Pt3Zn (P-6m2) was studied in HSE06, where its computed band gap equals 0.00 eV.
Within HSE06, fluorite-type AuIn₂ (uniaxially strained by +1.5% along [110], zero transverse strain) is found to have a computed band gap of 0.00 eV. In the lab, unstrained AuIn2 (Fm-3m) shows a band gap of 0 eV (a metal, no gap).
cuprite Cu₂O (+3% (110) biaxial strain, out-of-plane dimension fixed) was studied in PBE0, where its computed band gap equals 2.62 eV. In experiments on unstrained Cu2O (Pn-3m), the band gap is 2.2 eV (direct).
Au1 In1 La1 Pt1 (R3m) was studied in r²SCAN-L, where its computed band gap equals 0.00 eV.
Within PBEsol, Ge2 Si2 Ta1 W1 (Amm2) is found to have a computed band gap of 0.00 eV.
Within HSE06, ordered Mg₀.₅Zn₀.₅SiN₂ (I-4) is found to have a computed band gap of 4.62 eV.
Within r2SCAN, Br2 Cl1 I3 Rb2 Zr1 (Cm) (uniaxially strained by +2% along [001]) is found to have a computed band gap of 2.26 eV.
Cu1 Pd1 Sc1 Zn1 (F-43m) was studied in WC, where its computed band gap equals 0.00 eV.
Within r²SCAN+D3(BJ), Au1 Bi1 O1 Se1 (P4/nmm) (keeping the AgBiOSe lattice) is found to have a computed band gap of 0.22 eV.
Within HISS, anti-CdCl2-type Y₂C ([11-20]–[1-100] shear strain: +1.5%) is found to have a computed band gap of 0.00 eV. In experiments on unstrained Y2C (R-3m), the band gap is 0 eV (metallic, no gap).
Cu1 Na2 P1 S4 (I-4) (keeping the Ag₂CuPS₄ lattice) was studied in PBEsol, where its computed band gap equals 2.42 eV.
Within HSE06, W2GaC (R3m) (+2.4% biaxial strain in the (0001) plane, other dimensions held) is found to have a computed band gap of 0.00 eV.
AgGaP2Se5S (P1) was studied in GW (G0W0@PBEsol), where its computed band gap equals 1.48 eV.
Tl3BiSe4 (I4/mmm) was studied in HSE06, where its computed band gap equals 0.00 eV.
Hf1 Sn2 (Cmcm) (under biaxial strain of -2.25% in the (001) plane) was studied in AM05, where its computed band gap equals 0.00 eV.
Within optB88-vdW, ordered Al₀.₅In₀.₅OCl (Pmm2) is found to have a computed band gap of 3.03 eV.
Within PBEsol, In1 V2 (I4/mmm) (keeping the V₂Al lattice) is found to have a computed band gap of 0.00 eV.
V (Fd-3m) was studied in PBEsol+DMFT, where its computed band gap equals 0.00 eV. Experiment gives V (Im-3m) a band gap of 0 eV (a metal, no gap).
Mg2 S5 Se1 Zn4 (P3m1) was studied in GW (G0W0@r²SCAN), where its computed band gap equals 3.22 eV.
As3 Ga6 P1 Sb2 (P3m1) was studied in HSE06, where its computed band gap equals 0.16 eV.
Within PBEsol, LaAl (I4/mmm) is found to have a computed band gap of 0.00 eV. In experiments on LaAl (Cmcm), the band gap is 0 eV (a metal, no gap).
Within WC, In2AlAs2Sb (I-4m2) (at 3 GPa) is found to have a computed band gap of 0.17 eV.
Al2 In1 N3 (P3m1) (uniaxially strained by -1% along [0001]) was studied in PBEsol, where its computed band gap equals 1.22 eV.
Hg1 Na2 S2 Se2 Si1 (C2) was studied in DD-RSH-CAM+SOC, where its computed band gap equals 2.40 eV.
Co3 Ru1 Zr2 (R-3m) was studied in WC, where its computed band gap equals 0.00 eV.
Mg1 O1 was studied in MVS, where its computed band gap equals 5.98 eV. As measured, Mg1 O1 (Fm-3m) has a band gap of 7.8 eV.
AgZn2InO4 (I-42m) was studied in LDA, where its computed band gap equals 0.00 eV.
Within evGW@r²SCAN, ordered Ga₀.₅In₀.₅P (C2/m) is found to have a computed band gap of 1.17 eV. In experiments on Ga0.5In0.5P (alloy, F-43m), the band gap is 1.92 eV (298 K, totally disordered alloy, near 1:1 Ga:In).
Within B1WC, Cu2 Lu1 O2 Sc1 Se2 (P4mm) is found to have a computed band gap of 2.23 eV.
C1 Hf2 In1 Ti1 (P4/mmm) was studied in r2SCAN, where its computed band gap equals 0.00 eV.
Within r2SCAN, Mo3 Si2 V3 (R32) is found to have a computed band gap of 0.00 eV.
Ca1 Cl1 Cs2 I3 (Immm) was studied in r²SCAN-L, where its computed band gap equals 4.56 eV.